With HSE06, we obtain for CuF3 (P6322) (-2% biaxial strain in the (10-10) plane) a calculated smallest direct gap of 0.400 eV, an energy relative to the unstrained cell of -58.73 meV/atom and a mean in-plane stress, positive in tension of -1.504 GPa.

Calculations on In3Ga3Al2P8 (R3m) with HISS+SOC yield a calculated smallest direct gap of 2.090 eV.

As measured, unstrained HfO2 (monoclinic, P21/c) has a smallest direct gap of 5.61 eV (powder, 300 K, diffuse reflectance). With HSE06, we obtain for HfO2 (P42/nmc) (+2% uniaxial strain along [110]) a calculated smallest direct gap of 6.234 eV.

With LDA, we obtain for RbSrTlCl6 (P312) (on the lattice of CsSrTlCl6) a calculated smallest direct gap of 2.472 eV.

Calculations on BAl6P6As (R3m) with B3LYP yield a calculated smallest direct gap of 1.879 eV.

In experiments on Na3InP2 (P21/c), the band gap is 1.37 eV (powder, UV-Vis reflectance). Calculations on Na3InP2 (Ibam) with sX-LDA yield a calculated smallest direct gap of 1.015 eV.

With LDA, we obtain for Y2LuAlS6 (R3) (lattice parameters set to Y2ScAlS6 values) a calculated smallest direct gap of 2.296 eV.

With HSE06, we obtain for Zr2TiPt3GeSi2 (Imm2) (+2.25% shear strain between [010] and [001]) a calculated smallest direct gap of 1.871 eV.

Calculations on Ba3Al3Ge2SbO14 (P321) with DD-r2SCANH+SOC yield a calculated smallest direct gap of 7.281 eV.

In the lab, unstrained ZnS (zincblende, F-43m) shows a band gap of 3.68 eV (300 K). Calculations on 10H-zinc sulfide ((11-20) in-plane biaxial strain of -0.75%) with LDA yield a calculated smallest direct gap of 1.952 eV.

With HSE06+D3(BJ), we obtain for GeS2 (germanium disulfide) (P21/c) a calculated smallest direct gap of 3.589 eV.

Calculations on ordered Sn0.2Ge0.1Si0.7 (R3m) with HSE12s+SOC yield a calculated smallest direct gap of 0.667 eV.

Calculations on BaSrPt2O6 (Amm2) with DD-r2SCANH yield a calculated smallest direct gap of 2.566 eV.

In experiments on unstrained SiO2 (P42/mnm), the optical gap is 8.75 eV (single crystal, 290 K, optical absorption threshold). Calculations on beta-cristobalite silica (I-42d) ((110) in-plane biaxial strain of +3%) with GW (G₀W₀@PBE) yield a calculated smallest direct gap of 8.668 eV.

In experiments on ZnS0.2Se0.8 (P63mc), the band gap is 2.84 eV (nanostructure, UV-vis absorption edge). With GW (G₀W₀@PBEsol), we obtain for ordered ZnS0.2Se0.8 (R3m) ((11-20) in-plane biaxial strain of -2.4%) a calculated smallest direct gap of 2.456 eV.

Calculations on Ga3AlP2As2 (R3m) with RS-DDH yield a calculated smallest direct gap of 1.865 eV.